Computed values

monoclinic ordered In$_{0.125}$Ga$_{0.875}$N in Cm / r²SCAN / bulk over shear modulus 1.82 / longitudinal sound speed 7.19 km/s / transverse sound speed 4.05 km/s / mean sound speed 4.50 km/s / Debye temperature 588 K / minimum lattice thermal conductivity 1.6 W/(m K)
cubic NaBaIrH$_6$ in F-43m / r²SCAN / bulk over shear modulus 2.35 / longitudinal sound speed 3.37 km/s / transverse sound speed 1.75 km/s / mean sound speed 1.96 km/s / Debye temperature 248 K / minimum lattice thermal conductivity 0.69 W/(m K)
kesterite-type Cu$_2$MgSnSe$_4$ / r²SCAN / bulk over shear modulus 2.62 / longitudinal sound speed 4.20 km/s / transverse sound speed 2.11 km/s / mean sound speed 2.37 km/s / Debye temperature 245 K / minimum lattice thermal conductivity 0.56 W/(m K)
orthorhombic Ti$_3$Mn$_4$P$_4$ in Immm / r²SCAN (remark: metallic, and in good metals electrons carry most of the heat) / bulk over shear modulus 1.35 / longitudinal sound speed 6.71 km/s / transverse sound speed 4.09 km/s / mean sound speed 4.52 km/s / Debye temperature 571 K / minimum lattice thermal conductivity 1.5 W/(m K)
orthorhombic CaZr$_2$N$_3$ in Immm / r²SCAN (remark: metallic, and in good metals electrons carry most of the heat) / bulk over shear modulus 2.87 / longitudinal sound speed 6.55 km/s / transverse sound speed 3.19 km/s / mean sound speed 3.59 km/s / Debye temperature 439 K / minimum lattice thermal conductivity 1.2 W/(m K)
monoclinic LaGa$_3$ in C2/m / r²SCAN (remark: metallic, and in good metals electrons carry most of the heat) / bulk over shear modulus 1.43 / longitudinal sound speed 4.60 km/s / transverse sound speed 2.77 km/s / mean sound speed 3.06 km/s / Debye temperature 328 K / minimum lattice thermal conductivity 0.73 W/(m K)
orthorhombic SrB$_4$O$_7$ in Pmn2$_1$ / r²SCAN / bulk over shear modulus 1.22 / longitudinal sound speed 9.15 km/s / transverse sound speed 5.73 km/s / mean sound speed 6.31 km/s / Debye temperature 924 K / minimum lattice thermal conductivity 2.8 W/(m K)
monoclinic BaSr$_4$Ca$_8$ in C2/m / r²SCAN (remark: metallic, and in good metals electrons carry most of the heat) / bulk over shear modulus 2.22 / longitudinal sound speed 3.30 km/s / transverse sound speed 1.75 km/s / mean sound speed 1.95 km/s / Debye temperature 159 K / minimum lattice thermal conductivity 0.28 W/(m K)
schafarzikite-type ZnSb$_2$O$_4$ / r²SCAN / bulk over shear modulus 2.94 / longitudinal sound speed 3.71 km/s / transverse sound speed 1.79 km/s / mean sound speed 2.01 km/s / Debye temperature 240 K / minimum lattice thermal conductivity 0.65 W/(m K)
orthorhombic K$_2$Na(CO$_3$)(HCO$_3$)·2H$_2$O in Pnma / r²SCAN+rVV10 / bulk over shear modulus 2.56 / longitudinal sound speed 4.24 km/s / transverse sound speed 2.15 km/s / mean sound speed 2.41 km/s / Debye temperature 320 K / minimum lattice thermal conductivity 0.95 W/(m K)
monoclinic La$_6$Sb$_2$PSe$_3$ in C2/m / r²SCAN+rVV10 (remark: metallic, and in good metals electrons carry most of the heat) / bulk over shear modulus 1.79 / longitudinal sound speed 4.38 km/s / transverse sound speed 2.48 km/s / mean sound speed 2.76 km/s / Debye temperature 264 K / minimum lattice thermal conductivity 0.54 W/(m K)
tetragonal FePd$_4$ in I4/m / r²SCAN (remark: metallic, and in good metals electrons carry most of the heat) / bulk over shear modulus 3.40 / longitudinal sound speed 4.83 km/s / transverse sound speed 2.22 km/s / mean sound speed 2.50 km/s / Debye temperature 305 K / minimum lattice thermal conductivity 0.87 W/(m K)
triclinic C$_{16}$H$_{20}$CuN$_4$O$_6$ in P-1 / r²SCAN+rVV10 / bulk over shear modulus 2.43 / longitudinal sound speed 4.32 km/s / transverse sound speed 2.23 km/s / mean sound speed 2.49 km/s / Debye temperature 358 K / minimum lattice thermal conductivity 1.1 W/(m K)
cubic ordered Zr$_{0.5}$Ti$_{0.5}$Cu in Fm-3m / r²SCAN (remark: metallic, and in good metals electrons carry most of the heat) / bulk over shear modulus 3.54 / longitudinal sound speed 5.07 km/s / transverse sound speed 2.30 km/s / mean sound speed 2.59 km/s / Debye temperature 306 K / minimum lattice thermal conductivity 0.85 W/(m K)
tetragonal Cs$_3$CdCl$_5$ in I4/mcm / r²SCAN+rVV10 / bulk over shear modulus 1.84 / longitudinal sound speed 2.71 km/s / transverse sound speed 1.52 km/s / mean sound speed 1.69 km/s / Debye temperature 155 K / minimum lattice thermal conductivity 0.30 W/(m K)
layered perovskite Sr$_2$Nb$_2$O$_7$ in Cmc2$_1$ / r²SCAN / bulk over shear modulus 1.78 / longitudinal sound speed 6.10 km/s / transverse sound speed 3.46 km/s / mean sound speed 3.85 km/s / Debye temperature 476 K / minimum lattice thermal conductivity 1.3 W/(m K)
cubic ScAuZn$_2$ in F-43m / r²SCAN (remark: metallic, and in good metals electrons carry most of the heat) / bulk over shear modulus 4.22 / longitudinal sound speed 3.90 km/s / transverse sound speed 1.66 km/s / mean sound speed 1.87 km/s / Debye temperature 219 K / minimum lattice thermal conductivity 0.62 W/(m K)
tetragonal AgGaSnSe$_4$ in I-4 / r²SCAN+rVV10 / bulk over shear modulus 2.18 / longitudinal sound speed 3.21 km/s / transverse sound speed 1.71 km/s / mean sound speed 1.91 km/s / Debye temperature 190 K / minimum lattice thermal conductivity 0.41 W/(m K)
monoclinic Sr$_2$Au$_2$Al in C2/m / r²SCAN (remark: metallic, and in good metals electrons carry most of the heat) / bulk over shear modulus 3.07 / longitudinal sound speed 2.84 km/s / transverse sound speed 1.35 km/s / mean sound speed 1.52 km/s / Debye temperature 151 K / minimum lattice thermal conductivity 0.35 W/(m K)
Sr3InP3 in Cmce / r²SCAN+rVV10 / bulk over shear modulus 2.33 / longitudinal sound speed 4.45 km/s / transverse sound speed 2.33 km/s / mean sound speed 2.60 km/s / Debye temperature 254 K / minimum lattice thermal conductivity 0.55 W/(m K)
CaAgBi in P63/mmc / r²SCAN+rVV10 (remark: metallic, and in good metals electrons carry most of the heat) / bulk over shear modulus 2.09 / longitudinal sound speed 3.20 km/s / transverse sound speed 1.73 km/s / mean sound speed 1.93 km/s / Debye temperature 192 K / minimum lattice thermal conductivity 0.41 W/(m K); vs measured: CaAgBi (P63mc): Debye temperature = 185 K (single crystal, calorimetric, low-temperature Cp/T fit with T^3 and T^5 terms)
LiNbO3-type LiUO$_3$ / r²SCAN+U / bulk over shear modulus 1.55 / longitudinal sound speed 4.76 km/s / transverse sound speed 2.80 km/s / mean sound speed 3.11 km/s / Debye temperature 395 K / minimum lattice thermal conductivity 1.1 W/(m K)
monoclinic Rh$_4$SiAs$_3$ in Pm / r²SCAN (remark: metallic, and in good metals electrons carry most of the heat) / bulk over shear modulus 2.34 / longitudinal sound speed 5.58 km/s / transverse sound speed 2.91 km/s / mean sound speed 3.26 km/s / Debye temperature 392 K / minimum lattice thermal conductivity 1.0 W/(m K)
Zr6GeBi2 in P-62m / r²SCAN (remark: metallic, and in good metals electrons carry most of the heat) / bulk over shear modulus 2.04 / longitudinal sound speed 4.69 km/s / transverse sound speed 2.56 km/s / mean sound speed 2.85 km/s / Debye temperature 300 K / minimum lattice thermal conductivity 0.68 W/(m K)
cubic ScMgAgIn in F-43m / r²SCAN (remark: metallic, and in good metals electrons carry most of the heat) / bulk over shear modulus 2.32 / longitudinal sound speed 4.36 km/s / transverse sound speed 2.28 km/s / mean sound speed 2.55 km/s / Debye temperature 278 K / minimum lattice thermal conductivity 0.67 W/(m K)
monoclinic Sc$_3$MgO in Cm / r²SCAN (remark: metallic, and in good metals electrons carry most of the heat) / bulk over shear modulus 1.71 / longitudinal sound speed 6.65 km/s / transverse sound speed 3.81 km/s / mean sound speed 4.23 km/s / Debye temperature 467 K / minimum lattice thermal conductivity 1.1 W/(m K)
Mn2ZnC in P63/mmc / r²SCAN (remark: metallic, and in good metals electrons carry most of the heat) / bulk over shear modulus 1.43 / longitudinal sound speed 6.32 km/s / transverse sound speed 3.80 km/s / mean sound speed 4.20 km/s / Debye temperature 555 K / minimum lattice thermal conductivity 1.5 W/(m K)
tetragonal Y$_2$Ni$_4$InGe$_3$ in P-4m2 / r²SCAN (remark: metallic, and in good metals electrons carry most of the heat) / bulk over shear modulus 2.64 / longitudinal sound speed 5.05 km/s / transverse sound speed 2.53 km/s / mean sound speed 2.84 km/s / Debye temperature 332 K / minimum lattice thermal conductivity 0.87 W/(m K)
orthorhombic Y$_4$Ni$_3$Ge in Pmm2 / r²SCAN (remark: metallic, and in good metals electrons carry most of the heat) / bulk over shear modulus 3.21 / longitudinal sound speed 4.35 km/s / transverse sound speed 2.04 km/s / mean sound speed 2.30 km/s / Debye temperature 248 K / minimum lattice thermal conductivity 0.62 W/(m K)
hexagonal CeAuSn in P6$_3$mc / r²SCAN / bulk over shear modulus 1.82 / longitudinal sound speed 3.67 km/s / transverse sound speed 2.06 km/s / mean sound speed 2.30 km/s / Debye temperature 233 K / minimum lattice thermal conductivity 0.50 W/(m K)
orthorhombic ZrOsSi in Pnma / r²SCAN (remark: metallic, and in good metals electrons carry most of the heat) / bulk over shear modulus 1.96 / longitudinal sound speed 5.84 km/s / transverse sound speed 3.22 km/s / mean sound speed 3.59 km/s / Debye temperature 422 K / minimum lattice thermal conductivity 1.1 W/(m K)
triclinic SrCaMn(PO$_4$)$_2$ in P-1 / r²SCAN+U / bulk over shear modulus 2.17 / longitudinal sound speed 5.92 km/s / transverse sound speed 3.16 km/s / mean sound speed 3.53 km/s / Debye temperature 448 K / minimum lattice thermal conductivity 1.2 W/(m K)